When TaTi3S8 (P-3m1) is calculated with PBE+D3(BJ), the ρ_calc is 4.444 g/cm3, the mean nearest-neighbour (NN) spacing is 2.424 Å, the unit-cell edge length a is 3.350 Å, the lattice parameter c is 22.34 Å and the average distance from the S site to its 3 nearest neighbors is 2.424 Å.

In the lab, unstrained Ba2YNbO6 (Fm-3m) shows a highest zone-centre phonon of 806 cm⁻¹ (powder, Raman). When cubic double perovskite barium yttrium niobate (keeping the Ba₂ScNbO₆ lattice) is calculated with DFT (PBE) (remark: without LO-TO splitting), the maximum zone-center phonon frequency (no LO-TO splitting) is 862 1/cm.

When Sn₂AuAg (P3̄m1) (keeping the AgCuSn₂ lattice) is calculated with DFT (PBEsol), the electronic density of states near the Fermi level (within about 0.2 eV) is 0.336 states/eV per atom and the average v_F is 10.85 10⁵ m/s.

As measured, unstrained InN (P63mc) has a volume of 15.39 Å³/atom (diffraction). We ran GFN1-xTB (tight binding) on indium mononitride (InN) ((0001) in-plane biaxial strain of +1%) and found that its atomic volume is 17.6 A^3/atom.

We ran HSE06@PBE on a two-dimensional (2D) nanosheet of Sn₃CaO₄ and found that its calculated smallest valence-to-conduction band gap at the same k-point is 2.682 eV.

When tetragonal tungsten silicide (I4/mmm) is calculated with r2SCAN meta-GGA (remark: doubtful: it includes the strain energy of another functional's geometry), the relative energy vs. the P6222 polymorph is -71.15 meV per atom.

When VTaLi₂O₆ (R3̄) is calculated with DFT (PBEsol), the calculated band gap E_g is 1.41 eV.

When SiO2 (amorphous) is measured, the electron mass is 0.5 m_e (film, tunnelling effective mass, thermally grown thin oxide, Fowler-Nordheim tunnelling). When beta-quartz silicon(IV) oxide (uniaxially strained by +1% along [0001]) is calculated with TPSS, the electron effective mass m* is 0.54 m_e.

We ran DFT (PBEsol) on RuNiAl2 (P4/mmm) (-1% biaxial strain in the (001) plane) and found that its ε_zz (z normal to the (001) plane) is 0.781 %.

When GeSi₂O₆ (C2) ((001) in-plane biaxial strain of +1%) is calculated with DFT (PBEsol), the unit-cell edge length a is 8.754 Å, the lattice constant b is 4.980 Å, the lattice parameter c is 5.493 Å, the ρ_calc is 3.118 g/cm3, the mean nearest-neighbour (NN) spacing is 1.639 Å and the shortest Ge–neighbor distance in the first coordination shell is 1.740 Å.

We ran DFT (PBE) on ScAgKCsCl₆ (F4̄3m) (remark: doubtful) and found that its electron effective mass m* is 3.16 m_e.

We ran HSE06@PBE on MoW₂O₉ (Cmmm) ((001) in-plane biaxial strain of -1%) and found that its calculated smallest valence-to-conduction band gap at the same k-point is 2.671 eV.